We ran DFT (PBE) on the platinum palladium silicide PtPdSi2 (Pmmm, #47) (fixed PtPdNi2 cell) and found that its calculated band gap is 0.00 eV.
Experiment gives ZnSe (F-43m) a band gap of 2.6 eV (0 K). When zinc monoselenide (ZnSe) is calculated with mBJ, the calculated band gap is 2.65 eV.
In the lab, HCrO2 (phase not stated) shows an optical gap of 3.0 eV (n-type inner layer of passive film on Cr, pH 8.5 buffer, photocurrent spectroscopy). We ran DFT (PBEsol) on HCrO2 (Pm) (+2.4% uniaxial strain along [001]) and found that its calculated band gap is 1.48 eV.
We ran DFT-LDA on TiMoSi4 (F222) (-2% uniaxial strain along [100]) and found that its calculated band gap is 0.00 eV.
When strontium digallide (SrGa2) (P6/mmm, #191) (-3% [1-100] uniaxial strain) is calculated with SCAN, the calculated band gap is 0.00 eV.
When YGaN2 (P3m1) (on the lattice of InGaN2) is calculated with DFT (PBEsol), the calculated band gap is 1.31 eV.
We ran HSE03 on a nanosheet of BiInSeTe2 and found that its calculated band gap is 1.15 eV.
We ran revPBE on Ti2W3CN4 (P3m1, #156) and found that its calculated band gap is 0.00 eV.
When Fe2O3 (α) is measured, the band gap is 2.2 eV (300 K, indirect). We ran PBE+U on iron sesquioxide (Fe2O3) (R-3c, #167) and found that its calculated band gap is 0.49 eV.
We ran revPBE+D3(BJ) on CdZn4SSe4 (Imm2, #44) and found that its calculated band gap is 1.25 eV.
We ran HSEsol on CsScMo2O8 (P-3m1) (+1% uniaxial strain along [1-100]) and found that its calculated band gap is 5.07 eV.
We ran DFT (PBE) on SrAl2TiO6 (P4/mmm) (on the lattice of SrAl2HfO6) and found that its calculated band gap is 0.35 eV.
Experimentally, SrTiO3 (Pm-3m) has a band gap of 3.1 eV (perovskite, indirect). When cubic SrTiO3 (Pm-3m) is calculated with HSE06 hybrid DFT, the calculated band gap is 3.18 eV.
When Cu2Te (phase not stated) at ambient pressure is measured, the optical gap is 1.04 eV (approximate, optical). We ran PW91+SOC on dicopper telluride (Cu2Te) (Fm-3m, #225) (at 9 gigapascals) and found that its calculated band gap is 0.00 eV.
We ran PBE0@PBE on the silver tantalum sulfide AgTaS3 (R3c, #161) and found that its calculated band gap is 2.30 eV.
We ran GW (G0W0 from PBE) on K2ClBr (P4/mmm) and found that its calculated band gap is 7.26 eV.
When Ca6N2PSb (P4/mmm) is calculated with PBE0@PBE, the calculated band gap is 2.19 eV.
We ran PBE+D3(BJ) on HfZrS2Se2 (P-3m1, #164) (remark: doubtful: the gap is so narrow that the bands may be crossed or inverted) and found that its calculated band gap is 0.09 eV.
When Ga8Se5S3 (Cm, #8) (under biaxial strain of -1.2% in the (100) plane) is calculated with DFT-LDA, the calculated band gap is 1.29 eV.
When Mg2ZrGeO6 (R3, #146) (fixed Mg2TiGeO6 cell) is calculated with DFT (PBE), the calculated band gap is 4.22 eV.
When the lithium gold indium selenide LiAuIn2Se4 (I-4, #82) (fixed LiAgIn2Se4 cell) is calculated with DFT (PBEsol), the calculated band gap is 0.29 eV.
We ran MS2 on Mg14ZrSn intermetallic (Amm2, #38) and found that its calculated band gap is 0.00 eV.
In the lab, unstrained Al2S3 (wurtzite) shows a band gap of 4.1 eV (298 K). When aluminium sulphide (Al2S3) (R-3c, #167) (under biaxial strain of +2% in the (0001) plane) is calculated with DFT (PBE), the calculated band gap is 2.49 eV.
Experimentally, BaZr0.5Sn0.5O3 (alloy, Pm-3m) at ambient pressure has a band gap of 4.2 eV (UV-vis diffuse reflectance at room temperature). When the barium zirconium tin oxide Ba2ZrSnO6 (Fm-3m, #225) (at 8 gigapascals) is calculated with DFT (PBE), the calculated band gap is 4.74 eV.
When SiC (R3m) is measured, the band gap is 2.86 eV (21R, exciton energy gap, at 4.2 or 6 K). When 21R-carborundum is calculated with revTPSS, the calculated band gap is 0.00 eV.
Experiment gives unstrained WO3 (monoclinic, P21/c) a band gap of 2.8 eV. We ran HSE06@PBE on tungstic oxide (WO3) (Cmcm, #63) (under biaxial strain of +0.8% in the (010) plane) and found that its calculated band gap is 2.86 eV.
Experiment gives unstrained Se (P3121) a band gap of 1.8 eV (0 K). We ran DFT-LDA on Se (P3121) (-1.5% biaxial strain in the (0001) plane) (remark: doubtful: the gap is so narrow that the bands may be crossed or inverted) and found that its calculated band gap is 0.04 eV.
In experiments on Ga0.75Al0.25As (alloy, F-43m), the band gap is 1.81 eV (film, 300 K, direct, reflectivity). When Ga3AlAs4 (Pm) is calculated with GW (G0W0 from PBEsol), the calculated band gap is 1.04 eV.
When LaLuSc2O6 (I-42m) is calculated with DFT (PBEsol), the calculated band gap is 3.42 eV.
We ran WC on MgPbO2 (P4/nmm) (-0.8% uniaxial strain along [001]) and found that its calculated band gap is 1.79 eV.
Experimentally, VO2 (monoclinic M1, P21/c) has a band gap of 0.6 eV. We ran PBE+U on vanadium(IV) oxide(R) (spin polarization neglected) and found that its calculated band gap is 0.00 eV.
We ran HSE06@PBE on Bi3Se4Br (C2/m, #12) (+1.6% [010] uniaxial strain) (remark: doubtful: the step to a band edge, which was taken from another method's bands, may not hold here) and found that its calculated band gap is 1.39 eV.